DFT results

compound, symmetry, system, theory, remark, theoretical VBM–CBM gap [eV], measured
SSeW, "R3m, rhombohedral", -, GW (G0W0 from PBEsol), -, 1.14, "SSeW (R3m): optical gap = 1.84 eV (film, 1 layer, photoluminescence band centre)"
CrHfSb₂, "P-3m1, trigonal", -, PW91, not the ground state, 0.00, -
GaInS₂, -, "2D form, -0.5% uniaxial strain along a shortest lattice vector", PBE0@PBE, -, 3.42, -
CoCu2Al, P4mm, -, DFT-r2SCAN, -, 0.00, -
Ca3PbF8, P4/mmm, +3.6% shear strain between [110] and [001], HSE06@PBE, -, 6.05, -
rutile germanium oxide, "P4₂/mnm, tetragonal", started as rutile, HSE06@PBE, -, 2.96, "band gap = 4.6 eV (rutile, single crystal, spectroscopic ellipsometry)"
AsO₇SbSi, "P6₃, hexagonal", +2.4% biaxial strain in the (11-20) plane, HSE06@PBE, -, 3.59, -
zinc-blende aluminum monophosphide, "F-43m, cubic", -, DFT-PBEsol, -, 1.45, "band gap = 2.41 eV (adamantine, 300 K)"
CMo₂N₃Ru₂, "P3m1, trigonal", -, LAK, -, 0.00, -
silicon(IV) sulfide (SiS₂), "P6₃/mmc, hexagonal", -, DFT (LDA), -, 0.00, -
alpha-tin(II) oxide, "P4/nmm, tetragonal", "+2.4% biaxial strain in the (001) plane, other dimensions held", PBE+D3(BJ), -, 0.41, unstrained SnO (P4/nmm): band gap = 0.7 eV
YGaN2, P3m1, -, GW (G0W0 from PBEsol), -, 1.50, -